Computed values

Q: What does SevenNet-l3i5 (machine-learned potential) give for Al₂Mo₄CN [#164]?
A: The E_f is -0.26 eV per atom.

Q: What does WC give for HZO [#119]?
A: The calculated band gap is 3.93 eV.

Q: What does PBEsol give for Zr₂SrCaO₆ [#38]?
A: The average volume per atom is 14.1 Å³/atom.

Task: estimate the PBEsol result for aluminum tantalate [#12] (-2.4% biaxial strain in the (001) plane).
Answer: lattice parameter a 11.87 Å, cell parameter along the b axis 3.695 Å, unit cell dimension c 6.545 Å, theoretical density 6.595 g/cm3, average nearest-neighbor distance 1.840 Å and minimum first-shell distance around O 1.800 Å
Experiment gives AlTaO4 (C2/m) a = 12.135, b = 3.776, c = 6.449 Å (database entry for the structure in Z. Anorg. Allg. Chem. 596, on the paper's own axes). Experiment gives unstrained AlTaO4 (alumotantite, Pbcn) a density of 7.47 g/cm³.

Q: What does r2SCAN give for NbTi₄N₅ [#87]?
A: The average volume per atom is 9.8 Å³/atom.

Q: What does HSE06 give for 4H-ZnS [P63mc] (started as P63mc)?
A: The calculated band gap is 3.27 eV.
When it is measured, the band gap is 3.85 eV (4H).

Q: What does GFN1-xTB (tight binding) give for Ag₅Cl₃I₂ [#71] (+3% biaxial strain in the (001) plane, other dimensions held) (remark: doubtful)?
A: The orientationally averaged effective hole mass (harmonic average) is 0.682 mₑ.

Task: estimate the LDA result for NbZrN₂ [#156].
Answer: average volume per atom 13.7 Å³/atom

Q: What does PBE give for WCrGe2Si2 [Amm2] (+1% biaxial strain in the (001) plane)?
A: The ΔE vs. the undeformed cell is 3.261 meV/atom and the avg. in-plane stress (+ = tension) is 3.873 GPa.

Task: estimate the PBE result for Si [I-43m] (at 2 GPa) (remark: doubtful).
Answer: CBM effective mass 0.51 mₑ
Experimentally, Si (phase not stated) at ambient pressure has an electron mass of 0.19 m_e (lowest value of the anisotropic mass).

Task: estimate the PBE result for VNbTaSi₆ [#3].
Answer: electronic density of states near the Fermi level (within about 0.2 eV) 0.426 states/eV per atom

Q: What does SevenNet-0 (machine-learned potential) give for HfSnO4 [R-3m]?
A: The average volume per atom is 11.2 Å³/atom.

Q: What does r2SCAN give for Pd₆Ge₂Si [#174] (-2.4% biaxial strain in the (0001) plane)?
A: The (0001) out-of-plane strain is 3.870 %.

Task: estimate the LDA result for Al₁₀W₃NbTi₂ [#99].
Answer: lattice parameter a 3.820 Å, unit cell dimension c 16.39 Å, theoretical density 7.012 g/cm3 and average nearest-neighbor distance 2.702 Å

Q: What does PBE give for molybdenum [#229]?
A: The electronic density of states near the Fermi level (within about 0.2 eV) is 0.625 states/eV per atom, the average Fermi velocity is 7.845 10⁵ m/s, the Hill-averaged shear modulus G_H is 119.0 GPa, the aggregate Young's modulus Y (VRH) is 310.2 GPa, the C11 is 465.7 GPa and the C12 is 161.3 GPa.
In experiments on it, the shear modulus is 125.6 GPa, the Young's modulus is 343 GPa (bcc), the C11 is 460 GPa (single crystal, 293 K, ultrasonic) and the C12 is 161.6 GPa (298 K, ultrasonic pulse superposition).

Task: estimate the PBE+D3(BJ) result for gallium(II) sulfide [#187] (on the lattice of GaSe).
Answer: average nearest-neighbor distance 2.410 Å and average nearest-neighbor distance at the 3-coordinate S site 2.410 Å

Task: estimate the PBE result for TiZr₅N₆ [#164].
Answer: average volume per atom 11.7 Å³/atom

Q: What does mBJ give for Cu₃TeS₃Cl [#160]?
A: The CBM effective mass is 0.84 mₑ.

Q: What does PBE+U give for Ag₅Cr₂O₆ [#162]?
A: The net magnetization is 0.39 μ_B/atom.

Task: estimate the WC result for TiNbSr₂O₆ [#123].
Answer: calculated band gap 0.00 eV

Q: What does PBEsol+SOC give for MoZrSeSTe₂ [#156] (on the lattice of WMoSeSTe2)?
A: The calculated band gap is 0.00 eV.

Q: What does r2SCAN give for Hf₂N₂O [#36]?
A: The calculated minimum direct band gap is 3.786 eV.

Task: estimate the PBE result for Ti2CoCu [P4/mmm] (remark: doubtful: it includes the strain energy of another functional's geometry).
Answer: E_f -0.20 eV per atom

Task: estimate the PBE result for CdZn₂SnO₄ [#6].
Answer: average volume per atom 14.6 Å³/atom

Q: What does PBEsol give for GeSi₁₁C₂ [#160] (+2.4% biaxial strain in the (0001) plane)?
A: The (0001) out-of-plane strain is -1.027 %.

Task: estimate the PBEsol result for an ultrathin sheet of Al₂SeS (-2% biaxial strain in its plane) (remark: doubtful).
Answer: CBM effective mass 0.50 mₑ

Q: What does PBE give for NbZrCN [#99] (+3% biaxial strain in the (001) plane, other dimensions held)?
A: The electronic density of states near the Fermi level (within about 0.4 eV) is 0.415 states/eV per atom, the ΔE vs. the undeformed cell is 41.07 meV/atom and the avg. in-plane stress (+ = tension) is 17.18 GPa.

Task: estimate the PBE result for Ga₂PtLi [#225].
Answer: average volume per atom 14.8 Å³/atom
Experimentally, it has a volume of 13.87 Å³/atom (diffraction).

Q: What does PBEsol give for CdZnS2 [P-4m2] (remark: without LO-TO splitting)?
A: The top zone-centre optical mode is 307 cm^-1.

Q: What does r2SCAN+rVV10 give for AlBP₂ [#164]?
A: The electronic density of states near the Fermi level (within about 0.2 eV) is 0.270 states/eV per atom.

Task: estimate the PBEsol result for Al₃TaLaSr₃O₁₂ [#38].
Answer: distance from O to its farthest first-shell neighbor 1.969 Å

Task: estimate the PBEsol result for GeSi₂O₆ [#5] (-1% biaxial strain in the (001) plane) (remark: doubtful).
Answer: orientationally averaged effective hole mass (harmonic average) 3.484 mₑ